Compound & Symmetry & Case & Theory & Remark & Result & observed \\
\hline
cubic YLaInSn & F-43m, no. 216 & - & LDA & doubtful: it includes the strain energy of another functional's geometry & heat of formation -0.6 eV per atom & - \\
monoclinic BaSr5SO3Te2 & Cm, no. 8 & - & PBEsol & - & transverse wave speed cT in a polycrystalline solid 2.201 km s⁻¹; Debye characteristic temperature from elastic data 248.8 K & - \\
rhombohedral CdNi & R-3m, no. 166 & - & r²SCAN & - & atomic volume 15 Å3/atom & CdNi (Fd-3m): volume = 15.41 Å³/atom (293 K, diffraction) \\
monoclinic ScAlN2 & C2/m, no. 12 & - & PET-MAD-S 1.6 (machine-learned potential) & - & heat of formation -1.8 eV per atom & - \\
triclinic RbCdYBr3Cl3 & P1, no. 1 & - & HSE06 & - & heat of formation -1.9 eV per atom & - \\
triclinic PdTe5 & P-1, no. 2 & - & PET-OMat-S (machine-learned potential) & - & atomic volume 30 Å3/atom & - \\
orthorhombic MoPt5 & Cmmm, no. 65 & - & PET-OMat-S (machine-learned potential) & - & bulk modulus B 242 GPa & - \\
tetragonal K2NaNbO4 & I-4, no. 82 & - & MACE-MPA-0 (machine-learned potential) & - & atomic volume 20 Å3/atom & - \\
tetragonal Sr4PbSe5 & I4/m, no. 87 & - & HISS & - & computed band-gap energy 2.9 eV & - \\
wurtzite MgSe & P63mc & +3.6% biaxial strain in the (11-20) plane, other dimensions held & r²SCAN-L & - & E_strained − E_unstrained 22.41 meV per atom; mean biaxial stress (tension positive) 3.614 GPa & - \\
cubic MgLaNi4 & F-43m, no. 216 & - & PBEsol & - & computed band-gap energy 0.0 eV & band gap = 0 eV (a metal, no gap) \\
monoclinic PtTeCl2 & P2_1/m, no. 11 & - & r²SCAN+rVV10 & without LO-TO splitting & highest optical phonon frequency at Γ 280 cm-1 & - \\
trigonal Ge4S2Se5Te & P3m1, no. 156 & - & BEEF-vdW & - & computed band-gap energy 0.0 eV & - \\
Cd2MnS3 & P63mc & +3% biaxial strain in the (11-20) plane & PBEsol & not the ground state & total magnetic moment per atom 0.8 μB per atom & - \\
orthorhombic Cd4SnTe5 & Imm2, no. 44 & - & r²SCAN & - & atomic volume 37 Å3/atom & - \\
Sn3Zn3Te5Se & Cm & - & rVV10 & without LO-TO splitting & highest optical phonon frequency at Γ 216 cm-1 & - \\
trigonal TiZr3SSe7 & P3m1, no. 156 & - & HISS+SOC & - & computed band-gap energy 0.8 eV & - \\
GeSi3 & Cm & - & PBEsol & without LO-TO splitting & highest optical phonon frequency at Γ 493 cm-1 & Si0.75Ge0.25 (diamond-type random alloy, Fd-3m): highest zone-centre phonon = 502 cm⁻¹ (film, 300 K, Raman scattering) \\
L12 Mn3Ge & - & [001] axis strained uniaxially by +1.2% & LAK & - & electronic density of states near the Fermi level (within about 0.2 eV) 0.989 states/eV per atom; average band velocity magnitude at EF 3.695 10⁵ m/s; near-EF spin polarization -63.07 %; maximum spin magnetic moment on a single atom 3.915 μ_B & unstrained Mn3Ge (Pm-3m): ordered moment = 0.87 μB (powder, for Mn, saturation magnetisation per Mn) \\
HfTi2N & Cmmm & - & HSE06 & - & electronic density of states near the Fermi level (within about 0.2 eV) 0.283 states/eV per atom; average band velocity magnitude at EF 4.948 10⁵ m/s; modulus of rigidity (Hill average) 111.1 GPa; Hill Young's modulus EH 272.5 GPa; VRH Poisson's ratio 0.227; longitudinal wave velocity of the polycrystalline aggregate 6.226 km s⁻¹ & - \\
orthorhombic NiAu5 & Cmmm, no. 65 & - & r²SCAN & - & unit-cell edge length a 4.087 angstrom; b-axis length 11.97 angstrom; cell length c 4.021 angstrom; density ρ 17.61 g/cm3; ⟨dNN⟩ 2.787 angstrom & - \\
rhombohedral KCu2BiCl6 & R-3, no. 148 & - & PBEsol & - & modulus of rigidity (Hill average) 4.22 GPa; Hill Young's modulus EH 11.65 GPa; stiffness matrix element C11 29.60 GPa; stiffness matrix element C12 16.40 GPa; stiffness matrix element C13 14.98 GPa; stiffness matrix element C33 14.15 GPa & - \\
trigonal Sc2AlF9 & P-3m1, no. 164 & (0001) biaxial strain, ε = -2.4% & PBEsol & - & E_strained − E_unstrained 6.128 meV per atom; mean biaxial stress (tension positive) -2.814 GPa & - \\
monoclinic BeZn2CdSeTe3 & Pm, no. 6 & - & PBEsol & doubtful & static εr 11 & - \\
tetragonal CaZnSi & P4/nmm, no. 129 & - & r²SCAN & doubtful & phonon contribution to the c-axis resistivity at 300 K 515.2 uOhm cm & - \\
beta-Si3N4 & P63/m & -0.75% uniaxial strain along [11-20] & MACE-MPA-0 (machine-learned potential) & - & E_strained − E_unstrained 0.615 meV per atom; σ (uniaxial, tension positive) -2.472 GPa & - \\
rhombohedral Mg2Cd3S4Te & R3m, no. 160 & - & HLE17 & - & effective mass of electrons 0.26 m_0 & - \\
Ba2CuO2F & R-3m & +2% biaxial strain in the (0001) plane & PBEsol & - & atomic volume 21 Å3/atom & - \\
tetragonal Mg2STe & I-42d, no. 122 & at a pressure of 2 GPa & PET-OMAD-S+D3(BJ) (machine-learned potential) & - & orientation-averaged phonon thermal conductivity at 300 K 3.407 W/mK; in-plane (⊥ c) lattice thermal conductivity at 300 K 3.514 W/mK; κph ∥ c at 300 K 3.193 W/mK; mean phonon thermal conductivity κph at 300 K, excluding phonon-isotope scattering 3.468 W/mK & - \\
CrB-type niobium monoboride & - & (010) biaxial strain, ε = +1.5% & r²SCAN & without LO-TO splitting & highest optical phonon frequency at Γ 553 cm-1 & - \\
AlNbO4 & Pnc2 & - & r²SCAN+D3(BJ)-ATM & - & harmonic average of the effective mass of holes over crystal directions 2.001 m_0 & - \\
hexagonal ZrAuGa & P6_3mc, no. 186 & - & SCAN+rVV10 & - & atomic volume 18 Å3/atom & - \\